Compound & Symmetry & Case & Theory & Result & experimental value \\
\hline
rutile HfO$_{2}$ & - & uniaxial strain ε = +1% along [110] & GW (G0W0@LDA) & computed min. direct gap 5.841 eV & unstrained HfO2 (monoclinic, P21/c): smallest direct gap = 5.61 eV (powder, 300 K, diffuse reflectance) \\
Al$_{5}$PAs$_{4}$ & I-4 & -1.5% biaxial strain parallel to (001) & GFN1-xTB (tight binding) & total energy per atom referenced to zero strain 2.653 meV/atom; half-trace of the in-plane stress tensor (compression negative) -1.343 GPa & - \\
Al$_{4}$HfZrC$_{5}$ & R3m & - & vdW-DF-C09 & average DOS within approximately ±0.4 eV of the Fermi level 0.165 states/eV per atom & - \\
SrAl2ZrO6 & I-42m & on the lattice of BaAl2ZrO6 & LDA & computed band gap E$_{g}$ 2.75 eV & - \\
LuH3O3 & P63 & +1.5% biaxial strain in the (11-20) plane & PBEsol & cell length c 3.472 Å; density ρ 6.596 g cm⁻³; avg. NN distance r$_{NN}$ 1.172 Å; shortest Lu–neighbor distance in the first coordination shell 2.324 Å; longest Lu bond length in the first coordination shell 2.805 Å; ε$_{⊥}$ (normal to the (11-20) plane) -1.370 % & - \\
LaGa2 & P6/mmm & - & PBE & lowest zone-center optical phonon frequency (negative if imaginary) 34.06 1/cm & - \\
LaYO$_{3}$ & P-3m1 & -1.5% biaxial strain parallel to (0001) & PBEsol & cell length a 3.720 Å; cell length c 12.04 Å; density ρ 6.350 g cm⁻³; avg. NN distance r$_{NN}$ 2.314 Å; shortest O–neighbor distance in the first coordination shell 2.221 Å; longest O bond length in the first coordination shell 3.144 Å & - \\
Pb$_{3}$Ti$_{2}$SnO$_{9}$ & P4mm & -1.6% biaxial strain parallel to (001) & r2SCAN & ε$_{⊥}$ (normal to the (001) plane) 5.733 % & - \\
VGaC2 & Cm & +4.5% equibiaxial strain in (001), other strain components zero & PBEsol & total energy per atom referenced to zero strain 53.38 meV/atom; half-trace of the in-plane stress tensor (compression negative) 14.67 GPa & - \\
TiVS$_{4}$ & P-3m1 & - & PBE+D3(BJ) & total magnetic moment per atom 0.10 μB/atom & - \\
W$_{3}$MoS$_{8}$ & P-6m2 & - & PBEsol & conduction-band effective mass 0.53 m0 & - \\
Ba$_{2}$NbTiO$_{6}$ & P4/mmm & - & PET-OMAD-S (machine-learned potential) & volume 13.1 Å³/atom & - \\
Ge$_{2}$SiC & P-6m2 & at 0.5 GPa & r2SCAN+D3(BJ) & volume change -4.175 % & - \\
Ta$_{2}$VN$_{3}$ & Pmn2$_{1}$ & - & PBE & average DOS within approximately ±0.4 eV of the Fermi level 0.120 states/eV per atom & - \\
SrCaRu$_{2}$O$_{6}$ & I-42m & uniaxial strain ε = -2% along [100] & SevenNet-0 (machine-learned potential) & volume 12.1 Å³/atom & - \\
NiCuIn$_{3}$ & P3m1 & uniaxial strain ε = -1% along [1-100] & PET-OMat-S (machine-learned potential) & total energy per atom referenced to zero strain 0.433 meV/atom; σ$_{uniaxial}$ (tensile > 0) -0.757 GPa & - \\